First-principles data

## CdZn4Se3Te2 (space group Imm2), (010) surface, 6.3 Å film
vdW-DF-C09 results
calculated bandgap energy: 1.4 eV

## LaSe2 (space group Immm)
GW (G0W0 from r²SCAN) results
calculated bandgap energy: 2.1 eV
expt.: LaSe2 (P21/c): band gap = 1.06 eV (film, optical transmission)

## NpI3 (space group Cmcm), sheet, layer number N = 1
rVV10 results
calculated bandgap energy: 0.5 eV

## MgCdSSe (space group Cm), (010) surface, 8.3 Å film
DFT-PBEsol results
calculated bandgap energy: 2.3 eV